DFT results

Ra2 Rb2 S3 in C2/m by DFT (LDA) -> formation energy -1.58 eV/atom
Ni1 Pt3 Ti1 in Cm by DFT-PBEsol -> longitudinal speed of sound in a polycrystal 4.730 km/s, transverse speed of sound in a polycrystal 2.309 km/s, elastic Debye temperature 319.6 K
Hf1 S6 Sn1 Zr1 in R3, at 1 GPa by DFT (LDA) -> calculated band gap 0.23 eV
ordered Cd0.5Zn0.5GeBi2 in I-4, -1.5% (001) biaxial strain by MACE-MPA-0 (machine-learned potential) -> energy relative to the unstrained cell 1.257 meV/atom, mean in-plane stress, positive in tension -0.392 GPa
ordered HfSi0.5Ge0.5 in Amm2, in the Ti2SiGe lattice by DFT-r2SCAN -> electron-phonon coupling constant λ 0.135, electrons' mean free path at 300 K 26.16 nm
half-Heusler ZrPtSn, +1.5% uniaxial deformation along [001] by DFT-PBEsol (remark: without LO-TO splitting) -> highest zone-center phonon frequency 194 cm-1
ordered MgGeAs0.5P1.5 in C2 by DFT-r2SCAN -> hole mass (harmonic mean over directions) 0.284 m_e, highest zone-centre vibration of the computed cell 382.8 cm⁻¹, energy of mixing from MgGeP2 and MgGeAs2 in the I-42d structure 2.321 meV/atom
ordered Zr0.5Ti0.5Ta2Mo3 in C2/m, at 7.5 GPa by DFT-HSE06 -> volume 16.1 Å³/atom
InAlPAs in Pmm2, +1% biaxial strain in the (001) plane by DFT-r2SCAN (remark: without LO-TO splitting) -> highest zone-center phonon frequency 393 cm-1
MgHgSn2P4 in I-4, -1.6% uniaxial strain along [001] by MACE-MPA-0 (machine-learned potential) (remark: without LO-TO splitting) -> highest zone-center phonon frequency 346 cm-1
O2 Si1 in I-42d, +1% uniaxial deformation along [110] by DFT-r2SCAN -> lowest optical phonon at the zone centre (negative if imaginary) 135.6 cm⁻¹, mean electronic relative permittivity 2.140, long-wavelength refractive index (mean over directions) 1.463; vs experimental value: unstrained O2 Si1 (amorphous): electronic permittivity 2.13; unstrained O2 Si1 (quartz, P3121): refractive index 1.543 (single crystal, at 755 nm)
Al2 Hg2 Sr1 in Fmmm by MS-B86bl -> volume 23.7 Å³/atom
Mg1 N4 Sc2 Si1 in I-42m by DFT-PBEsol -> lowest optical phonon at the zone centre (negative if imaginary) 247.7 cm⁻¹, mean electronic relative permittivity 5.901, long-wavelength refractive index (mean over directions) 2.429, birefringence (extraordinary less ordinary index) 0.030
Ag1 Mg2 Pt1 in Cmmm by DFT-PBEsol (remark: doubtful: it relaxed to a cell whose proportions differ from the given one's by over 8%) -> Drude plasma energy (along c) 5.296 eV, resistivity times mean free path, ρλ (mean over directions) 10.46 10⁻¹⁶ Ω m², resistivity times mean free path, ρλ (in the basal plane) 8.993 10⁻¹⁶ Ω m², resistivity times mean free path, ρλ (along c) 15.56 10⁻¹⁶ Ω m², Poisson's ratio (Hill average) 0.364, longitudinal speed of sound in a polycrystal 3.991 km/s
ordered Cd0.8Hg0.2Te in R3m, +1.5% [11-20]/[0001] shear strain by DFT-r2SCAN -> calculated smallest direct gap 0.593 eV; vs experimental value: unstrained Cd0.8Hg0.2Te (alloy, F-43m): band gap 1.05 eV (300 K, optical transmission)
D022 VPt3, +1.5% uniaxial deformation along [110] by SOGGA11 -> net magnetic moment 0.00 μB/atom; vs experimental value: unstrained VPt3 (I4/mmm): saturation moment per atom 0.025 μB (4.2 K, high-field magnetization to 150 kOe)
Ca1 Ir1 Sn1 in P4/nmm, at 1.5 GPa by DFT-PBEsol -> density of states within about 0.2 eV of the Fermi level 0.479 states/eV per atom
Al1 In1 Mg1 Se4 in I-4 by DFT-HSE06 -> calculated band gap 2.82 eV
La1 Rh2 Zn3 in P6/mmm by DFT-HSE06 -> density of states within about 0.2 eV of the Fermi level 0.500 states/eV per atom
Ge3 Pb2 Se1 Te4 in Imm2 by PET-OMat-S (machine-learned potential) -> formation energy -0.21 eV/atom
Na2ScO6Cl in R-3 by MACE-MPA-0 (machine-learned potential) -> volume 11.1 Å³/atom
C4 Nb1 Si1 V2 in P3m1 by rSCAN -> density of states within about 0.2 eV of the Fermi level 0.585 states/eV per atom
L12 Ni3Sn in Pm-3m, +1.6% uniaxial strain along [001] by DFT-HSE06 -> lowest optical phonon at the zone centre (negative if imaginary) 137.1 cm⁻¹
Al1 In1 O6 Sn1 Sr1 in R3 by MACE-MPA-0 (machine-learned potential) -> volume 12.6 Å³/atom